beryllium antimonide BeSb2 (space group P41212) / HSE06 / calculated least direct gap 1.62 eV / calculated band gap with spin-orbit coupling 1.07 eV
zirconia (space group Pbcn) / HSE06 / calculated least direct gap 5.96 eV [expt.: ZrO2 (monoclinic, P21/c): smallest direct gap 5.3 eV (electron energy loss spectroscopy)]
Rb3ReO5 (space group P-1) / r²SCAN / calculated least direct gap 3.24 eV
PtGeSe (space group P213) / HSE06 / calculated least direct gap 1.59 eV
CuInSiTe4 (space group I-4) / HSE06 / calculated least direct gap 1.82 eV
actinium oxyiodide (space group P4/nmm) / HSE06 / calculated least direct gap 4.81 eV / calculated band gap with spin-orbit coupling 4.42 eV
ordered Cd0.25Zn0.75Se (space group C2) / HSE06 / calculated least direct gap 2.17 eV / calculated band gap with spin-orbit coupling 2.03 eV [expt.: Cd0.25Zn0.75Se (alloy, F-43m): band gap 2.46 eV (film, 15 K, photoluminescence)]
sodium disilicate (space group P21/c) / HSE06 / calculated least direct gap 6.42 eV